Simulation summary

Calculations on Ba₂OTe (space group P4/nmm) (shear strain of +1.5% between the [001] and [100] directions) with DFT-PBEsol yield a strain energy of 0.225 meV per atom and a shear stress component of 0.155 GPa.
Calculations on NaAg₄Br₅ (space group I4/mmm) (under biaxial strain of -0.8% in the (001) plane) with MACE-MPA-0 (machine-learned potential) yield a lowest zone-center optical phonon frequency (negative if imaginary) of 20.78 1/cm.
With DFT-PBEsol, we obtain for MnPd₂Pb (space group Fm3̄m) (under biaxial strain of -1.2% in the (001) plane) (remark: without LO-TO splitting) a highest-frequency Γ mode without LO–TO splitting of 162 1/cm.
With HISS, we obtain for ordered Ga₀.₄Al₀.₂In₀.₄N (space group R3m) a volume of 12.5 Å³/atom.
With DFT-PBEsol, we obtain for MgAg₂SnS₄ (space group I4̄) (remark: doubtful) a total (electronic + ionic) dielectric constant of 9.9.
Calculations on BaWAs₃ (space group C2/m) (under an applied pressure of 4.5 GPa) with TM yield a DOS near EF (about ±0.2 eV) of 0.337 states/eV per atom.
Calculations on Ti3InN2 (space group P63/mmc) with DFT-r2SCAN yield a volume of 12.7 Å³/atom.
With DFT-HSE06, we obtain for In₃Al₃AsN₄Sb (space group Cm) a calculated bandgap energy of 0.00 eV.
With WC, we obtain for K₂LiAlH₆ (space group Fm3̄m) (under biaxial strain of -0.8% in the (001) plane) a strain energy of 0.376 meV per atom and an average in-plane stress (tensile positive) of -0.526 GPa.
Calculations on ScRhZnAu (space group Pmmm) with DFT-r2SCAN yield a total EPC strength λ of 0.309 and a mean free path of electrons at room temperature of 9.474 nm.
With optB88-vdW, we obtain for Zr₃Te₂Se (space group R32) a lowest zone-center optical phonon frequency (negative if imaginary) of 107.3 1/cm.
When LuTaO4 (P2/c) is measured, the volume is 11.92 Å³/atom (diffraction). Calculations on M-type lutetium orthotantalate (space group C2/c) with PET-MAD-S 1.6 (machine-learned potential) yield a volume of 11.8 Å³/atom.
Calculations on AgAu2Cu5 (space group Cmmm) with PET-MAD-S 1.6 (machine-learned potential) yield a Hill shear modulus of 44.38 GPa, a VRH-averaged elastic modulus E of 119.6 GPa, a max. Γ phonon freq. (computed cell) of 206.6 1/cm, an excess enthalpy over a mechanical mixture of Cmmm Au₃Cu₅ and Cmmm Ag₃Cu₅ of -15.16 meV per atom, a Poisson's ratio from the Hill-averaged bulk and shear moduli of 0.347 and a polycrystalline longitudinal sound velocity of 3.928 km/s.
With SevenNet-l3i5 (machine-learned potential), we obtain for NbRuRhAl (space group I4̄m2) a Hill shear modulus of 49.29 GPa, a VRH-averaged elastic modulus E of 137.8 GPa, a c11 of 300.7 GPa, a c12 of 147.0 GPa, a c13 of 218.2 GPa and a c33 of 254.1 GPa.
With DFT-r2SCAN, we obtain for NbV₂Ga₃ (space group C2/m) a ΔHf of -0.27 eV per atom.
Calculations on Fe₇Ni (space group R3̄m) with SevenNet-l3i5 (machine-learned potential) yield a lowest zone-center optical phonon frequency (negative if imaginary) of 119.7 1/cm.
With DFT-r2SCAN, we obtain for Sn₂PbSiO₈ (space group Cmmm) a polycrystalline transverse sound velocity of 3.714 km/s and a Debye temperature ΘD from the average sound velocity of 548.9 K.
Calculations on herzenbergite (tin(II) sulfide) (-3.6% biaxial (010) strain at constant perpendicular cell length) with MACE-MPA-0 (machine-learned potential) yield a strain energy of 11.25 meV per atom and an average in-plane stress (tensile positive) of -2.300 GPa.
Calculations on LaLuAg₂Cu₂Zn₆ (space group Imm2) (under biaxial strain of -1.6% in the (010) plane) with SevenNet-l3i5 (machine-learned potential) yield a lowest zone-center optical phonon frequency (negative if imaginary) of 41.47 1/cm.
Calculations on Pt₇Ag (space group Fm3̄m) with DFT-r2SCAN (remark: doubtful) yield a DOS near EF (about ±0.2 eV) of 1.291 states/eV per atom.
Calculations on NbRuNiCu (space group Pmmm) with DFT-PBEsol yield a bulk modulus of 236 GPa.
With DFT (LDA), we obtain for ZrTi2AlB (space group P4/mmm) a DOS near EF (about ±0.2 eV) of 0.624 states/eV per atom.
Calculations on Ti2TaSn (space group Ama2) with AM05 (remark: doubtful: it includes the strain energy of another functional's geometry) yield a ΔHf of -0.25 eV per atom.
Calculations on TaRhPt (space group P6₃/mmc) with PET-OMat-S (machine-learned potential) yield a Hill shear modulus of 62.06 GPa, a VRH-averaged elastic modulus E of 171.6 GPa, a c11 of 368.0 GPa, a c12 of 269.2 GPa, a c13 of 122.8 GPa and a c33 of 425.7 GPa.
Calculations on chalcopyrite Ga₀.₅Al₀.₅N with DFT-PBEsol yield a lowest zone-center optical phonon frequency (negative if imaginary) of 212.6 1/cm, an orientation-averaged phonon thermal conductivity at room temperature of 91.58 W m-1 K-1, a phonon thermal conductivity κph in the plane normal to c at room temperature of 89.61 W m-1 K-1, a lattice thermal conductivity κL along c at room temperature of 95.51 W m-1 K-1 and an average κL at room temperature (isotopically pure) of 96.15 W m-1 K-1.
With PET-OMat-S (machine-learned potential), we obtain for Hf2VMoGa2 (space group P-4m2) a volume of 17.2 Å³/atom.
Experimentally, unstrained Hf3N4 (I-43d) has a band gap of 1.8 eV (at an unstated temperature, by x-ray absorption and emission). With HISS, we obtain for cubic trihafnium tetranitride (space group I4̄3d) (under uniaxial strain of +3% in the [110] direction) a calculated bandgap energy of 2.43 eV.
With PBEsol+DMFT, we obtain for CrMn₂Ga (space group Fm3̄m) a largest local d moment surviving at long times in the paramagnet of 4.110 μ_B and a largest instantaneous d-shell moment m_inst of 4.244 μ_B.
Calculations on ordered In₀.₄Al₀.₆As₀.₄Sb₀.₆ (space group Imm2) with DFT-PBEsol yield a hole eff. mass (directional harmonic avg.) of 0.113 m₀, a Hill shear modulus of 27.82 GPa, a VRH-averaged elastic modulus E of 71.34 GPa, a Poisson's ratio from the Hill-averaged bulk and shear moduli of 0.282 and an empirical Vickers hardness estimate of 4.201 GPa.
With DFT-r2SCAN, we obtain for potassium azide (space group R3̄m) an electron effective mass m* of 1.05 m₀.
Calculations on BaMg₃Te₄ (space group Pm3̄m) with WC (remark: doubtful: the cell and its end members may not have kept one structure) yield an excess enthalpy over a mechanical mixture of Fm3̄m BaTe and Fm3̄m MgTe of 204.1 meV per atom.
Calculations on tungsten digermanide (space group Fddd) with DFT-r2SCAN yield a DOS near EF (about ±0.2 eV) of 0.424 states/eV per atom, a free-carrier plasma energy averaged over all directions of 3.992 eV and a ⟨ρλ⟩ (orientational average) of 16.21 10⁻¹⁶ Ω m².